DFT results

According to r2SCAN meta-GGA, Mo2 N1 (P6₃/mmc) has a ratio of absorption cross-section to particle volume for a small sphere suspended in water at wavelengths of 400 to 700 nm of 9.0 μm²/μm³ and a ratio of absorption cross-section to particle volume for a small sphere suspended in water at wavelengths of 700 to 1350 nm of 4.8 μm²/μm³. At the r2SCAN+rVV10 level, C₃H₂CuN₇ (P2₁/c) shows a volume per atom of 9.8 Å3/atom. In experiments on C3H2CuN7 (P21/c), the volume is 10.47 Å³/atom (296 K, diffraction).